Compound; Space group; System; Functional; Remark; Result; observed
Ca2MgMoO6; #2; at the lattice parameters of Sr2MgMoO6; r²SCAN; -; "lowest photon energy hν with α ≥ 10 μm⁻¹ 3.153 eV; R at 589 nm 18.19 %; refractive index n (λ = 589 nm) 2.487; extinction coefficient at 589 nm 0.000; refractive index n (λ = 193 nm) 1.874; extinction coefficient at 193 nm 0.048"; -
Ta2Au3; I4/mmm; -; SCAN; -; electronic DOS in a window of about ±0.2 eV centered on the Fermi energy 0.533 states/eV per atom; -
Ta3W2Mo; #65; +1% (100) biaxial strain; EAM (force field); -; mean atomic volume 17 Å3/atom; -
W3MoO12; I4mm; -1% biaxial strain in the (110) plane; evGW0@PBEsol; -; theoretical energy gap 1.4 eV; -
1T-NbTe2; -; -2.4% [11-20] uniaxial strain; rVV10; -; mean atomic volume 28 Å3/atom; unstrained NbTe2 (C2/m): volume = 26.20 Å³/atom (diffraction)
MgZn2SeTe2; P3m1; -; mBJ; -; theoretical energy gap 1.8 eV; -
NbPt2SSe5; #156; -; PET-OMat-S (machine-learned potential); doubtful: it includes the strain energy of another functional's geometry; E_f -0.5 eV/atom; -
Ti8AgPdZn2; I4/mmm; -; HSE; -; electronic DOS in a window of about ±0.4 eV centered on the Fermi energy 0.430 states/eV per atom; -